With PET-OMAD-S (machine-learned potential), we obtain for TaVP$_2$ (C2, no. 5) ((001) in-plane biaxial strain of +1%, no out-of-plane cell relaxation) an energy relative to the unstrained cell of 4.115 meV/atom and a mean in-plane stress, positive in tension of 4.497 GPa. With LDA, we obtain for cubic perovskite lead metastannate a bulk modulus of 181 GPa. With PBEsol0, we obtain for GeTiO4 (P-3m1) (+2.25% uniaxial strain along [11-20]) a calculated smallest direct gap of 5.402 eV. With PBEsol, we obtain for Al$_5$As$_2$Sb$_3$ (I$\bar{4}$m2, no. 119) (ε$_{biax}$ = +1.5% in the (001) plane) an energy relative to the unstrained cell of 3.157 meV/atom and a mean in-plane stress, positive in tension of 1.267 GPa. Calculations on titania (P6$_4$22, no. 181) (ε$_{biax}$ = -1% in the (0001) plane) with GFN1-xTB (tight binding) yield a volume of 17 Å³ per atom. In experiments on unstrained TiO2 (P42/mnm), the volume is 10.38 Å³/atom (diffraction). With LDA, we obtain for WMoSi$_2$C$_4$ (P3m1, no. 156) (remark: doubtful: it includes the strain energy of another functional's geometry) a formation energy of 0.2 eV per atom. Calculations on PtPdGe$_2$ (Pmn2$_1$, no. 31) with PBE yield a volume of 17 Å³ per atom. With MACE-MPA-0 (machine-learned potential), we obtain for Cd$_2$SSe (R3m, no. 160) a lowest optical phonon at the zone centre (negative if imaginary) of 35.73 cm⁻¹.